Simulation summary

* CsGeBiI6 in P-31c: DFT (r2SCAN) me* 0.64 m0
* rhodochrosite (MnCO3) in R-3c, +2% uniaxial strain along [0001]: DFT (r2SCAN) magnetic moment per atom 0.00 μB per atom
* WV2O6 in C2, spins alternating (110) planes: DFT (PBEsol) max. atomic spin moment ms 0.713 μ_B, energy relative to the ferromagnetically initialized configuration 42.01 meV per V atom; vs experiment: WV2O6 (P42/mnm): ordered moment 0.9 μB (for V, neutron powder diffraction)
* MgYRh2Ga2 in P-3m1: r2SCAN+SOC enthalpy of formation -0.79 eV/atom
* C24H12F6 in P-1: rVV10 enthalpy of formation -0.33 eV/atom
* VAu3 in P63/mmc: DFT (r2SCAN) a-axis length 5.815 angstrom, c-axis length 4.666 angstrom, mass density 15.60 g cm⁻³, average nearest-neighbor distance ⟨dNN⟩ 2.858 angstrom
* HfMo3C2N2 in C2/m: MS-PBEl (remark: doubtful: it includes the strain energy of another functional's geometry) enthalpy of formation -0.33 eV/atom
* Cr4Cd2CAs in P-3m1: DFT (PBEsol) (remark: not the ground state; doubtful) atomic volume 13.2 A^3/atom
* HfZr2S5Te in P1, 56% unlike-species pairs, P1 ordering: rev-vdW-DF2 E_rel (reference: P1 ordering, 67% unlike pairs) 0.061 meV atom⁻¹
* CsTiSe2 in C2/c, biaxially strained by -1% in the (100) plane: MGGAC magnetic moment per atom 0.25 μB per atom
* ThCr2Si2-type NpCo2Si2: DFT (r2SCAN) (remark: not the ground state) atomic volume 14.6 A^3/atom
* Ga3Al5PAs7 in Pm, under uniaxial strain of -1.6% in the [001] direction: GFN1-xTB (tight binding) atomic volume 22.2 A^3/atom
* AuAgPd2In2 in P3m1: DFT (PBEsol) atomic volume 17.0 A^3/atom
* Ni3In4Sn in P4mm: rSCAN (remark: doubtful: it includes the strain energy of another functional's geometry) enthalpy of formation -0.06 eV/atom
* V7Ge in I4/mmm: PET-OMat-S (machine-learned potential) atomic volume 13.6 A^3/atom
* AgIn2AsS2 in I-4m2: DFT (r2SCAN) (remark: doubtful: the gap is so narrow that the bands may be inverted) mh* (harmonic average over directions) 0.125 m0
* C2N4O4S3 in C2/c: r2SCAN+D3(BJ) enthalpy of formation 0.17 eV/atom
* TiRuPt2Si5 in P3m1: optB86b-vdW DOS near EF (about ±0.2 eV) 0.367 states/eV per atom
* NaAg2AlF6 in Fm-3m, at 4.5 GPa: DFT (r2SCAN) me* 0.48 m0
* B11 TiAu in P4/nmm, +3% biaxial strain in the (110) plane: DFT (r2SCAN) relative change in the (110) interplanar spacing -2.023 %
* ZrAgSn in Pnma: DFT (PBEsol) mass density 8.730 g cm⁻³, average nearest-neighbor distance ⟨dNN⟩ 2.796 angstrom, a-axis length 6.543 angstrom, cell length b 4.575 angstrom, c-axis length 8.078 angstrom, average Ag-site bond length (10 nearest neighbors) 2.987 angstrom
* C2H7ClN4O5 in P21/c, at p = 6 GPa: r2SCAN+D3(BJ) longest H bond length in the first coordination shell 1.025 angstrom, relative change in volume ΔV/V0 -15.54 %
* CaFeRhP2 in C2: DFT (r2SCAN) atomic volume 15.0 A^3/atom
* stannite CuMn2InSe4, under uniaxial strain of +1% in the [110] direction: vdW-DF-C09 max. atomic spin moment ms 4.440 μ_B